DFT results

We ran DFT-PBE on rutile-type vanadium(II) fluoride (ε_biax = +0.5% in the (001) plane) and found that its conduction-band effective mass is 0.56 m_e.
When Hf4TiC2N3 (space group R3m) is calculated with PET-MAD-S 1.6 (machine-learned potential), the lowest optical phonon frequency at Γ (imaginary shown as negative) is 78.12 cm^-1.
When TmZrSb (space group I4/mmm, #139) (+2.4% uniaxial deformation along [110]) is calculated with DFT-PBEsol, the magnetic moment per atom is 0.43 Bohr magnetons per atom.
When SrAl2Si2 (space group P-3m1, #164) is calculated with TPSS, the calculated electronic band gap is 0.00 eV.
We ran PET-OMat-S (machine-learned potential) on Sr2MnRePb4 (space group I-4m2, #119) (remark: doubtful: it relaxed to a cell whose proportions differ from the given one's by over 8%; without LO-TO splitting) and found that its maximum zone-center phonon frequency (no LO-TO splitting) is 181 cm^-1.
When PtFeCo3Ni3 (space group P4mm, #99) (ε_biax = -0.5% in the (001) plane) is calculated with DFT-PBE, the out-of-plane strain normal to (001) is 0.588 %.
When Pb3Zr2SnO9 (space group Pm, #6) is calculated with WC (remark: doubtful), the orientationally averaged effective hole mass (harmonic average) is 0.773 m_e.
When Sr2SnPbO6 (space group P4/mmm, #123) (at 4 GPa) is calculated with DFT-PBE (remark: doubtful), the DOS within ~0.2 eV of E_F is 0.022 states/eV per atom.
When ReMoO6 (space group P4/mmm, #123) is calculated with PET-OMat-S (machine-learned potential), the elastic tensor component C44 is 90.68 GPa.
When FeGa2Te4 (space group P-42m, #111) is calculated with MACE-MPA-0 (machine-learned potential), the bulk elastic modulus is 34 GPa.
When Ti3CN2 (space group C2/m, #12) (ε_biax = -2% in the (001) plane) is calculated with PET-OMat-S (machine-learned potential), the strain energy is 13.66 meV per atom and the mean in-plane stress σ_∥ (positive = tensile) is -11.49 GPa.
When BaSrTi2O6 (space group I4mm) is calculated with DFT-PBEsol, the unit cell dimension a is 5.557 angstrom, the cell length c is 7.933 angstrom, the crystallographic density D_x is 5.649 g/cm³, the average distance from each atom to its closest neighbor is 2.083 angstrom, the d_min(Ba–first shell) is 2.754 angstrom and the longest Ba bond length in the first coordination shell is 2.830 angstrom.
When SnSi7C8 (space group P3m1) (+4.5% shear strain between [0001] and [1-100]) is calculated with HSE06@PBE, the calculated electronic band gap is 1.61 eV.
We ran HSE06@PBE on novgorodovaite (CaCH2O3Cl) (ε_biax = -1.5% in the (001) plane) and found that its calculated electronic band gap is 5.18 eV.
We ran HSE06@PBE on wurtzite beryllium sulfide (space group P6_3mc, #186) and found that its calculated smallest direct gap is 6.268 eV.
When SrHfZn2Sb4 (space group P4mm, #99) (at 2 GPa) is calculated with MACE-MPA-0 (machine-learned potential), the V/N is 24.1 Å^3/atom.
When Y3TlZnP4 (space group P-43m, #215) is calculated with DFT-r2SCAN, the bulk elastic modulus is 42 GPa.
When Cd3ZnTe4 (space group Cm, #8) is calculated with DFT-PBE, the formation energy from the elements is -0.45 eV per atom.
When B1 potassium fluoride is calculated with DFT-PBEsol, the crystallographic density D_x is 2.579 g/cm³, the average distance from each atom to its closest neighbor is 2.655 angstrom, the unit cell dimension a is 5.309 angstrom and the mean distance d_avg of the 6 nearest atoms from the F site is 2.655 angstrom. In experiments on it, the density is 2.49 g/cm³ (initial density of shock specimen) and a = 5.34 Å (298 K, x-ray diffraction).
We ran DFT-PBEsol on TaNbP2 (space group P-6m2, #187) (ε_biax = +1.5% in the (0001) plane) and found that its unit cell dimension a is 3.338 angstrom, its cell length c is 6.569 angstrom, its crystallographic density D_x is 8.797 g/cm³, its average distance from each atom to its closest neighbor is 2.531 angstrom, its d_min(Nb–first shell) is 2.530 angstrom and its longest Nb bond length in the first coordination shell is 2.530 angstrom.
We ran DFT (LDA) on LiLaSb2O7 (space group I-4m2, #119) (remark: doubtful: the gap is so narrow that the bands may be inverted) and found that its orientationally averaged effective hole mass (harmonic average) is 4.659 m_e.
When In2Ga2SSe3 (space group P3m1, #156) (+2% (0001) biaxial strain, out-of-plane dimension fixed) is calculated with PBE+D3(BJ), the orientationally averaged effective hole mass (harmonic average) is 0.316 m_e, the strain energy is 5.887 meV per atom and the mean in-plane stress σ_∥ (positive = tensile) is 1.828 GPa.
When BiCoO2S (space group Pmm2) is calculated with optB88-vdW, the magnetic moment per atom is 0.00 Bohr magnetons per atom.
When AuBiSe2 (space group R-3m) is calculated with revTPSS (remark: doubtful: it includes the strain energy of another functional's geometry), the formation energy from the elements is -0.09 eV per atom.
When Cd4SnS3Te2 (space group I4mm, #107) (constrained to the Pb4SnS3Te2 lattice) is calculated with DFT (LDA), the DOS within ~0.2 eV of E_F is 0.259 states/eV per atom.
We ran rev-vdW-DF2 on FeCl2 (space group C2/m) (+1% uniaxial strain along [010]) (remark: not the ground state) and found that its V/N is 20.7 Å^3/atom. Experiment gives unstrained FeCl2 (R-3m) a volume of 21.91 Å³/atom (diffraction).
When PtPdSi2 (space group P2_1/m, #11) is calculated with DFT-PBE, the d_min(Pd–first shell) is 2.443 angstrom and the longest Pd bond length in the first coordination shell is 2.916 angstrom.
When SrPbCl4 (space group R-3m, #166) (+4.5% uniaxial deformation along [11-20]) is calculated with HSE06@PBE, the calculated smallest direct gap is 5.360 eV.
We ran DFT-PBE on Mn2Si5 (space group P4/mmm) and found that its V/N is 13.6 Å^3/atom.
When Li3Sn2Bi2 (space group C2/m) is calculated with DFT-r2SCAN (remark: doubtful: it includes the strain energy of another functional's geometry), the formation energy from the elements is -0.17 eV per atom.
When CuGaW2O8 (space group P2, #3) is calculated with PET-MAD-S 1.6+D3(BJ) (machine-learned potential) (remark: without LO-TO splitting), the maximum zone-center phonon frequency (no LO-TO splitting) is 830 cm^-1.
We ran DFT-PBEsol on Ga7BP8 (space group Pm, #6) and found that its V/N is 18.8 Å^3/atom.